Simulation summary

PBE+D3 run on ordered In₀.₅Ga₀.₅Sb₀.₇₅P₀.₂₅ [#160], +2% equibiaxial strain in (0001), other strain components zero finished: total density of states (TDOS) at E_F = 0.113 states/eV per atom, strain energy = 7.864 meV per atom, avg. in-plane stress (+ = tension) = 1.976 GPa
PBE+rVV10L run on CuZn₂I₆, two-dimensional (2D) nanosheet (remark: doubtful) finished: total density of states (TDOS) at E_F = 0.349 states/eV per atom, spin polarisation in the vicinity of the Fermi level = -7.41 %, largest on-site spin moment = 0.172 Bohr magnetons
PBEsol run on VSiC2 [P63mc] finished: total density of states (TDOS) at E_F = 0.526 states/eV per atom, Hill shear modulus = 99.51 GPa, Hill-averaged Young's modulus = 258.0 GPa, C11 = 390.0 GPa, C12 = 134.0 GPa, C13 = 124.5 GPa
PBE run on TiSnS₂Se₂, two-dimensional (2D) nanosheet, strained +4.5% along both in-plane axes finished: total density of states (TDOS) at E_F = 0.234 states/eV per atom, strain energy = 29.39 meV per atom, avg. in-plane σ_2D (tension > 0) = 2.476 N/m
PBE run on RuPO₃, two-dimensional (2D) nanosheet finished: total density of states (TDOS) at E_F = 0.381 states/eV per atom, spin polarisation in the vicinity of the Fermi level = -36.69 %, largest on-site spin moment = 0.624 Bohr magnetons
r2SCAN run on Mo₃Ag [#223] finished: total density of states (TDOS) at E_F = 0.647 states/eV per atom
PBEsol run on PbSn9 [C2], at 4 GPa finished: total density of states (TDOS) at E_F = 0.415 states/eV per atom
PBEsol run on ErNbC₂ [#166] finished: total density of states (TDOS) at E_F = 1.753 states/eV per atom, mean carrier speed at the Fermi energy = 0.957 10⁵ m/s, spin polarisation in the vicinity of the Fermi level = -89.54 %, largest on-site spin moment = 2.734 Bohr magnetons
PBEsol run on GaAlNP [Pmm2] finished: total density of states (TDOS) at E_F = 0.041 states/eV per atom
PBE run on gadolinium hexaboride (GdB₆) [#221] finished: total density of states (TDOS) at E_F = 0.235 states/eV per atom, spin polarisation in the vicinity of the Fermi level = -62.14 %, Hill shear modulus = 95.34 GPa, Hill-averaged Young's modulus = 240.6 GPa, C11 = 463.5 GPa, C12 = 20.58 GPa; vs measured: Young's modulus 209 GPa (polycrystal, 96.7% dense), C11 467 GPa (single crystal, 200 K, ultrasonic), C12 51 GPa (single crystal, 200 K, ultrasonic)
WC run on NaCl-type copper(II) oxide, 4 GPa finished: total density of states (TDOS) at E_F = 0.696 states/eV per atom, mean carrier speed at the Fermi energy = 4.826 10⁵ m/s
PBEsol run on Rb₂TaCl₆ [#225] finished: total density of states (TDOS) at E_F = 1.318 states/eV per atom, Hill shear modulus = 8.21 GPa, Hill-averaged Young's modulus = 20.68 GPa, C11 = 21.99 GPa, C12 = 10.53 GPa, C44 = 10.44 GPa
vdW-DF-C09 run on Cu₃CoNi₂P₃ [#38], -1% (010) biaxial strain finished: total density of states (TDOS) at E_F = 0.504 states/eV per atom, strain energy = 1.585 meV per atom, avg. in-plane stress (+ = tension) = -2.135 GPa
PBE+D3 run on AuSbS₂ [#12], 1.5 GPa finished: total density of states (TDOS) at E_F = 0.228 states/eV per atom, mean carrier speed at the Fermi energy = 8.459 10⁵ m/s
PBEsol run on TaSnC₂ [#115] finished: total density of states (TDOS) at E_F = 0.413 states/eV per atom, mean carrier speed at the Fermi energy = 5.182 10⁵ m/s
PBE run on TiVSi2 [Cmmm], at 8 GPa finished: total density of states (TDOS) at E_F = 0.637 states/eV per atom